Calculated properties

AuCu3-type YTl3 (Pm-3m, No. 221) by r2SCAN => volume per atom 26.5 Å³ per atom [experiment: volume = 25.71 Å³/atom (diffraction)]
LaTiAu2Zn (I-4m2, No. 119) by r2SCAN+rVV10 => formation energy from the elements -0.52 eV per atom
Zr3Cu4Ga2 (P-62m) by PET-MAD-S 1.6 (machine-learned potential) (remark: without LO-TO splitting) => top zone-centre optical mode 245 1/cm
CaIr2C2 (Fddd) by r2SCAN => DOS near E_F (about ±0.2 eV) 0.402 states/eV per atom
Ca2BiBr (R-3m, No. 166), +2% uniaxial strain along [0001], other dimensions held by PBEsol => strain-induced change in total energy 1.274 meV/atom, stress along the uniaxial loading direction (positive for tension) 0.641 GPa
Nb2Zn (I4/mmm, No. 139) by r2SCAN => volume per atom 16.7 Å³ per atom
Sb4AlNAs4 (I-4), +1% uniaxial strain along [110] by LDA (remark: without LO-TO splitting) => top zone-centre optical mode 390 1/cm
rhombohedral LaAlO3 (R-3c) by HSE06+BSE => refractive index at 589 nm including excitonic effects 2.146 [experiment: refractive index = 2 (single crystal, at 611 nm)]
2H-SiC (P6_3mc, No. 186), +0.8% biaxial strain in the (11-20) plane by r2SCAN (remark: without LO-TO splitting) => top zone-centre optical mode 830 1/cm [experiment: unstrained SiC (3C (zinc blende), F-43m): highest zone-centre phonon = 797.5 cm⁻¹ (292 K, FTIR reflectance)]
ZnCd3SSe2Te (P1, No. 1) by TPSSh => calculated E_gap 1.53 eV
ZnSiN2 (R-3m, No. 166) by optB88-vdW => calculated direct gap E_g,dir 3.029 eV
CaV2Ga4 (I4/mmm, No. 139) by PET-OMAD-S (machine-learned potential) => Hill-averaged shear modulus G_H 68.41 GPa, VRH Young's modulus 168.7 GPa, C11 187.7 GPa, C12 68.75 GPa, C13 64.32 GPa, C33 178.1 GPa